Formula & Symmetry & System & experimental value & Method & Result \\
\hline
TiMo3 & P2/m & - & - & r2SCAN meta-GGA & Poisson's ratio from the Hill-averaged bulk and shear moduli 0.330; longitudinal acoustic velocity (polycrystalline average) 6.202 km/s; polycrystalline transverse sound velocity 3.125 km/s; θ_D from the mean sound velocity 417.4 K \\
TaTiMo2 & Cmm2 & - & - & DFT (PBEsol) & Poisson's ratio from the Hill-averaged bulk and shear moduli 0.343; longitudinal acoustic velocity (polycrystalline average) 5.291 km/s; polycrystalline transverse sound velocity 2.588 km/s; θ_D from the mean sound velocity 343.3 K \\
magnesium oxide & Fm-3m & (111)-plane biaxial strain: -2.4% & unstrained MgO (Fm-3m): Poisson's ratio = 0.18 (298 K), longitudinal speed of sound = 9.71 km/s (298 K); unstrained MgO (periclase, Fm-3m): Debye temperature = 946 K (single crystal); unstrained MgO (rock salt, Fm-3m): transverse speed of sound = 6.039 km/s (293 K, Hill average of single-crystal constants, resonance) & DFT (PBEsol) & Poisson's ratio from the Hill-averaged bulk and shear moduli 0.198; longitudinal acoustic velocity (polycrystalline average) 9.995 km/s; polycrystalline transverse sound velocity 6.131 km/s; θ_D from the mean sound velocity 968.6 K \\
rock-salt SrS & Fm-3m & - & - & DFT (PBE) & Poisson's ratio from the Hill-averaged bulk and shear moduli 0.228; longitudinal acoustic velocity (polycrystalline average) 5.072 km/s; polycrystalline transverse sound velocity 3.012 km/s; θ_D from the mean sound velocity 327.6 K \\
rock-salt calcium oxide & - & - & Poisson's ratio = 0.21 (lime), longitudinal speed of sound = 8.118 km/s (rock salt, 298 K, Hill average of single-crystal constants, ultrasonic pulse), transverse speed of sound = 4.905 km/s (300 K, isotropic average from elastic moduli), Debye temperature = 654 K (lime, polycrystal, 298 K, from elastic constants, 98% dense) & DFT (PBEsol) & Poisson's ratio from the Hill-averaged bulk and shear moduli 0.219; longitudinal acoustic velocity (polycrystalline average) 8.069 km/s; polycrystalline transverse sound velocity 4.841 km/s; θ_D from the mean sound velocity 667.7 K \\
zinc-blende beryllium telluride & - & under uniaxial strain of +2% in the [111] direction & - & DFT (PBEsol) & Poisson's ratio from the Hill-averaged bulk and shear moduli 0.215; longitudinal acoustic velocity (polycrystalline average) 4.694 km/s; polycrystalline transverse sound velocity 2.827 km/s; θ_D from the mean sound velocity 330.5 K \\
cubic gallium arsenide & - & external pressure of 4 GPa & GaAs (F-43m) at ambient pressure: Poisson's ratio = 0.24, longitudinal speed of sound = 5.09 km/s (298 K), transverse speed of sound = 3.35 km/s (single crystal, 300 K, piezoelectrically active shear mode); GaAs (zincblende, F-43m) at ambient pressure: Debye temperature = 346 K (from elastic constants) & DFT (PBEsol) & Poisson's ratio from the Hill-averaged bulk and shear moduli 0.280; longitudinal acoustic velocity (polycrystalline average) 5.128 km/s; polycrystalline transverse sound velocity 2.835 km/s; θ_D from the mean sound velocity 337.9 K \\
α-tin & - & - & Debye temperature = 210 K (gray); Sn (I41/amd): Poisson's ratio = 0.36, Vickers hardness = 0.0696 GPa (polycrystal, load 0.49 N, Vickers microhardness), longitudinal speed of sound = 3320 m/s (298 K, rolled), transverse speed of sound = 1.67 km/s (293 K, isotropic solid) & DFT (PBEsol) & Poisson's ratio from the Hill-averaged bulk and shear moduli 0.280; Vickers hardness H_V from an empirical formula 3.263 GPa; longitudinal acoustic velocity (polycrystalline average) 3.543 km/s; polycrystalline transverse sound velocity 1.959 km/s; θ_D from the mean sound velocity 198.6 K \\